We ran PET-OMAD-S (machine-learned potential) on ordered Sn0.4Si0.6 (Imm2) and found that its atomic volume is 25 Å^3/atom.
We ran OFR2 on IrWTa2 (Fm-3m) and found that its atomic volume is 16 Å^3/atom.
When Hf2MoPt (Fm-3m) is calculated with DFT (r2SCAN), the atomic volume is 18 Å^3/atom.
We ran DFT-PBEsol on L12 Ru3Nb (Pm-3m) (-1.6% (111) biaxial strain) and found that its atomic volume is 14 Å^3/atom.
When SrCaMn4Ge4 (Cmmm) is calculated with PET-OMat-S (machine-learned potential), the atomic volume is 18 Å^3/atom.
We ran PET-OMat-S (machine-learned potential) on Cr2PtAu5 (I4/mmm) and found that its atomic volume is 17 Å^3/atom.
We ran DFT (r2SCAN) on LiO (lithium peroxide) (P-62m) (+1% uniaxial deformation along [1-100]) and found that its atomic volume is 8 Å^3/atom. As measured, unstrained LiO (P63/mmc) has a volume of 8.37 Å³/atom (diffraction).
We ran HSE03 on Sn3Si6C (Imm2) (at 4 GPa) and found that its atomic volume is 21 Å^3/atom.
We ran PET-OMAD-S (machine-learned potential) on Mo3WO12 (P1) (+3% biaxial strain in the (001) plane) and found that its atomic volume is 14 Å^3/atom.
We ran hybrid DFT (HSE06) on KH2N (Cm) and found that its atomic volume is 14 Å^3/atom. As measured, KH2N (P21/m) has a volume of 13.86 Å³/atom (diffraction).
When PbRbSbCl6 (P312) is calculated with hybrid DFT (HSE06), the atomic volume is 37 Å^3/atom.
We ran hybrid DFT (HSE06) on AgRbS (P63/mmc) and found that its atomic volume is 28 Å^3/atom.
When BeSrSbH (P3m1) is calculated with r2SCAN-L, the atomic volume is 19 Å^3/atom.
When GeBi4Te7 (P-3m1) is calculated with rVV10, the atomic volume is 35 Å^3/atom.
When AlCuPt2 (P4/mmm) is calculated with EAM (force field) (remark: doubtful: it relaxed to a cell whose proportions differ from the given one's by over 8%), the atomic volume is 14 Å^3/atom.
We ran optB86b-vdW on AuAgI2 (P63/mmc) and found that its atomic volume is 35 Å^3/atom.
When TeO2 (tellurium dioxide) (Pmc21) is calculated with HSE06+D3, the atomic volume is 16 Å^3/atom. Experimentally, TeO2 (P41212) has a volume of 14.66 Å³/atom (diffraction).
When ordered Mn2FeGe0.5Si0.5 (P-4m2) (at 4 GPa) is calculated with hybrid DFT (HSE06) (remark: doubtful: it relaxed to a cell whose proportions differ from the given one's by over 8%), the atomic volume is 14 Å^3/atom.
When Sn2PbSrO6 (R3) (-0.8% uniaxial deformation along [0001]) is calculated with PBEsol+D3(BJ), the atomic volume is 15 Å^3/atom.
We ran DFT (r2SCAN) on RbCs2AsF6 (Fm-3m) (+1.6% uniaxial deformation along [110]) and found that its atomic volume is 21 Å^3/atom.
When Al2ZnSiO6 (R3) is calculated with MACE-MPA-0 (machine-learned potential), the atomic volume is 9 Å^3/atom.
We ran hybrid DFT (HSE06) on InNbO3 (P4mm) and found that its atomic volume is 17 Å^3/atom.
When LaZn2GaAl (Imm2) is calculated with DFT (r2SCAN), the atomic volume is 20 Å^3/atom.
When WZr4HfN6 (P3m1) is calculated with DFT (r2SCAN), the atomic volume is 12 Å^3/atom.